Simulation summary

| crystal | symmetry | case | method | remark | result | lab value |
|---|---|---|---|---|---|---|
| Sr2ZrRuO6 (strontium zirconium ruthenium oxide) | Pmm2, #25 | - | DFT-PBE | - | density of states within about 0.2 eV of the Fermi level 0.247 states/eV per atom; spin polarisation near the Fermi level -62.07 %; largest spin moment on one atom 1.495 μB | - |
| Ag6ZnSi | Pmm2 | +0.75% biaxial strain in the (001) plane | DFT-PBE | - | density of states within about 0.2 eV of the Fermi level 0.251 states/eV per atom; energy relative to the unstrained cell 0.812 meV/atom; mean in-plane stress, positive in tension 1.028 GPa | - |
| intermetallic Na2Hg | I4/mcm, #140 | - | DFT (LDA) | - | density of states within about 0.2 eV of the Fermi level 0.345 states/eV per atom | - |
| BaAl2SnO6 (barium aluminum tin oxide) | P4/mmm, #123 | - | DFT-PBEsol | - | density of states within about 0.2 eV of the Fermi level 0.201 states/eV per atom | - |
| MnFe2CoB2 (manganese iron cobalt boride) | Cm, #8 | biaxially strained by +1.6% in the (001) plane | DFT-PBE | - | density of states within about 0.2 eV of the Fermi level 0.793 states/eV per atom; spin polarisation near the Fermi level -15.01 %; largest spin moment on one atom 2.007 μB; energy relative to the unstrained cell 6.705 meV/atom; mean in-plane stress, positive in tension 7.160 GPa | - |
| ZrSeTe | - | nanosheet | DFT-PBEsol | - | density of states within about 0.2 eV of the Fermi level 0.278 states/eV per atom; mean in-plane Young's modulus of the sheet 47.21 N/m | - |
| Sn3Se4Te2 | P-3m1 | -1% biaxial strain in the (0001) plane | PBE+D3(BJ) | doubtful: the k-mesh, or the interpolation on it, may be too coarse | density of states within about 0.2 eV of the Fermi level 0.269 states/eV per atom | - |
| CoPt | Pm-3m | - | DFT-PBE | - | density of states within about 0.2 eV of the Fermi level 1.635 states/eV per atom; spin polarisation near the Fermi level -86.54 %; largest spin moment on one atom 1.950 μB | CoPt (P4/mmm): ordered moment 1.7 μB (powder, for Co, neutron diffraction) |